Simulation summary

| Compound | Symmetry | System | Theory | Remark | Volume [Å³ per atom] | observed |
|---|---|---|---|---|---|---|
| ZrMoWO8 | Cm | +0.75% uniaxial strain along [010] | MS1 | - | 17.0 | - |
| La$_3$Cu$_3$Sb$_4$ | I-43d, No. 220 | +0.75% biaxial strain in the (110) plane | DFT (PBEsol) | - | 23.4 | - |
| In$_6$AlP$_5$Sb$_2$ | R3m, No. 160 | - | DFT (PBEsol) | - | 27.1 | - |
| HgZn$_4$Te$_5$ | R3m, No. 160 | +1% uniaxial strain along [0001] | DFT (PBEsol) | - | 29.4 | - |
| Ti$_3$GaVSe$_8$ | R3m, No. 160 | - | DFT (PBEsol) | - | 20.7 | - |
| Cr$_2$B | I4/mcm, No. 140 | - | DFT (PBEsol) | - | 9.1 | volume 9.67 Å³/atom (diffraction) |
| Ba3SiN3 | R-3 | - | HSE06 hybrid DFT | - | 22.2 | - |
| K$_2$YBiS$_4$ | P2/m, No. 10 | - | HSE06 hybrid DFT | - | 26.6 | - |
| Co$_4$Ni$_3$ | I4/mmm, No. 139 | - | EAM (force field) | - | 11.0 | - |
| Au2HgSiS3Se | Cm | - | DFT (PBEsol) | doubtful | 22.2 | - |
| TaAl | Pm-3m, No. 221 | - | EAM (force field) | - | 18.1 | - |
| Ti5Mo4 | P-3m1 | +1.2% biaxial strain in the (10-10) plane | PET-OMat-S (machine-learned potential) | - | 16.2 | - |